Simulation summary

Q: What does r²SCAN+D3(BJ)-ATM give for caesium hexachloroantimonate (CsSbCl$_{6}$) (R$\bar{3}$) (biaxially strained by -2.4% in the (0001) plane) (remark: without LO-TO splitting)?
A: The highest phonon wavenumber at q = 0 (without LO–TO splitting) is 331 cm-1.

Q: What does r2SCAN give for FrInSe2 (R-3m) (remark: without LO-TO splitting)?
A: The highest phonon wavenumber at q = 0 (without LO–TO splitting) is 179 cm-1.

Task: estimate the PBEsol result for Hg$_{2}$Be$_{3}$S$_{2}$Te$_{3}$ (Imm2) (remark: without LO-TO splitting).
Answer: highest phonon wavenumber at q = 0 (without LO–TO splitting) 516 cm-1

Task: estimate the PBEsol result for Ti4Co7Ni (P2/m) (at 5 GPa) (remark: without LO-TO splitting).
Answer: highest phonon wavenumber at q = 0 (without LO–TO splitting) 415 cm-1

Q: What does r2SCAN give for Au$_{2}$AsPO$_{8}$ (C2) (remark: without LO-TO splitting)?
A: The highest phonon wavenumber at q = 0 (without LO–TO splitting) is 1034 cm-1.

Task: estimate the PBEsol result for tetragonal strontium titanium oxide (I4/mcm) (shear strain of +2.4% between the [110] and [001] directions) (remark: without LO-TO splitting).
Answer: highest phonon wavenumber at q = 0 (without LO–TO splitting) 819 cm-1
Measurements on unstrained SrTiO3 (cubic perovskite, Pm-3m) find a highest zone-centre phonon of 546 cm⁻¹ (earlier experimental reports).

Task: estimate the PBEsol result for MoPt2-type WPt$_{2}$ (remark: without LO-TO splitting).
Answer: highest phonon wavenumber at q = 0 (without LO–TO splitting) 190 cm-1

Q: What does r2SCAN give for the Ru-In compound RuIn$_{3}$ (P4$_{2}$/mnm) (biaxially strained by -1% in the (110) plane) (remark: without LO-TO splitting)?
A: The highest phonon wavenumber at q = 0 (without LO–TO splitting) is 256 cm-1.